First-principles data

Al2S2Se (No. 109) | DFT-HSE06 | calculated band gap 3.85 eV
ScAl2F9 (P-3m1) | DD-r²SCANH | calculated band gap 13.94 eV
Sn4SiGe3 (No. 8), under uniaxial strain of +0.5% in the [001] direction | r²SCANh | calculated band gap 0.20 eV
cesium hexafluoroarsenate (CsAsF6) (No. 166) | HSE06@PBE | calculated band gap 7.57 eV
Mo4SnPN2 (No. 187) | DFT-HSE06 | calculated band gap 0.00 eV
Y2GeSe (No. 166) | DFT (LDA) | calculated band gap 0.00 eV
scandium niobate (ScNbO4) (No. 30) | DFT-r2SCAN | calculated band gap 3.82 eV [measured: ScNbO4 (P2/c): optical gap = 4.8 eV (from a fit with excitons, not a Tauc plot, at room temperature, by diffuse reflectance, on a powder)]
B8 magnesium telluride, -1.5% (11-20) biaxial strain | TASK | calculated band gap 2.71 eV [measured: unstrained MgTe (phase not stated): band gap = 3.5 eV (approximate value)]